Simulation summary

compound; symmetry; case; theory; remark; result; experimental value
N1 Sc1 Y2 Zn1; P4/mmm, No. 123; -; hybrid DFT (HSE06); -; N(E) within ~0.2 eV of EF 0.470 states/eV per atom; -
Ge3 Se3 Sn1 Te1; Pm, No. 6; (001) in-plane biaxial strain of -2.4%, no out-of-plane cell relaxation; rVV10; without LO-TO splitting; maximum zone-center phonon frequency (no LO-TO splitting) 205 1/cm; -
Fe3 V1 Zr2; R3̄m, No. 166; pressurized to 16 GPa; MS-PBEl; doubtful; net magnetization 0.23 μB per atom; -
Br2 Cl4 Cs2 Te1; I4/mmm, No. 139; -; DFT (LDA); -; "direction-averaged optical dielectric constant 3.564; n∞ (orientational average) 1.888; refractive index difference ne − no 0.095"; -
Ca1 O4 Y2; Cmcm, No. 63; -; DFT-PBEsol; without LO-TO splitting; maximum zone-center phonon frequency (no LO-TO splitting) 592 1/cm; -
As1 B4 P2 Sb1; Pmm2, No. 25; pressurized to 10 GPa; DFT (r2SCAN); without LO-TO splitting; maximum zone-center phonon frequency (no LO-TO splitting) 793 1/cm; -
In2 Ta1 Ti3; P4/mmm, No. 123; -; MACE-MPA-0 (machine-learned potential); -; "elastic stiffness c44 74.78 GPa; VRH Poisson's ratio 0.348; longitudinal wave speed cL in a polycrystal 4.390 km/s; transverse wave speed cT in a polycrystalline solid 2.120 km/s; elastic Debye temperature θD 266.8 K"; -
Bi1 Ga1 O3; Cm, No. 8; (001) in-plane biaxial strain of +2%, no out-of-plane cell relaxation; mBJ; -; calculated Eg (direct) 4.320 eV; -
Ca1 Sn1 Zn1; P6₃mc, No. 186; pressurized to 1 GPa; hybrid DFT (HSE06); -; N(E) within ~0.2 eV of EF 0.075 states/eV per atom; -
strontium molybdate(VI); I4₁/amd, No. 141; at the lattice parameters of BaMoO₄; hybrid DFT (HSE06); -; calculated band gap 5.43 eV; -
zirconium trisulphide; P2₁/m, No. 11; uniaxial strain ∥ [100]: +1.5%; HSE06+D3(BJ); -; volume 19.9 Å^3/atom; -
F6 Ga1 V1; R3̄, No. 148; (0001) in-plane biaxial strain of +2.25%, no out-of-plane cell relaxation; DFT (r2SCAN); -; calculated band gap 1.14 eV; -
Ag1 Cu1 Mg1 Sc1; F4̄3m, No. 216; -; DFT-PBEsol; -; volume 17.1 Å^3/atom; -
Cd1 Mg2 O4 Zn1; P4̄m2, No. 115; -; optPBE-vdW; -; bulk modulus 112 GPa; -
delafossite LaCuO₂; R3̄m, No. 166; under uniaxial strain of +3% in the [112̄0] direction, other dimensions fixed; DFT-PBEsol; -; calculated Eg (direct) 2.364 eV; -
CuAuSn; I4/mmm; +1.5% biaxial strain in the (001) plane; hybrid DFT (HSE06); -; "N(E) within ~0.2 eV of EF 0.254 states/eV per atom; mean in-plane normal stress in the tension-positive convention 2.225 GPa"; -
In2 S5 Sn1; P1, No. 1; -; PBEsol+D3(BJ); -; calculated band gap 1.27 eV; -
Be1 Hg1 S2; P4̄m2, No. 115; -; DFT-PBEsol; -; maximum zone-centre vibrational frequency of the computational cell 530.6 1/cm; -
ordered Mg₀.₈Zn₀.₂Se; R3m, No. 160; pressurized to 6 GPa; DFT-PBEsol; -; volume 23.0 Å^3/atom; -
Al3 As6 Ga2 In1; Pmm2, No. 25; -; DFT (r2SCAN); -; calculated Eg (direct) 1.240 eV; -
Mo1 V1; Pm3̄m, No. 221; -; rSCAN; -; volume 14.3 Å^3/atom; -
GeSc4STe6; P-3m1; -; r2SCAN+rVV10; -; min. optical phonon freq. at Γ (imag. as negative) 17.68 1/cm; -
cubic zinc(II) sulfide; -; biaxial ε∥ = +0.8%, (110) plane; DFT (r2SCAN); -; volume 19.8 Å^3/atom; unstrained ZnS (F-43m): volume = 20.51 Å³/atom (diffraction)
Br1 Cs1 F2 Sn1; Cm, No. 8; under uniaxial strain of +1.5% in the [010] direction, other dimensions fixed; DFT-PBEsol; -; "min. optical phonon freq. at Γ (imag. as negative) 45.13 1/cm; direction-averaged optical dielectric constant 3.232; n∞ (orientational average) 1.798"; -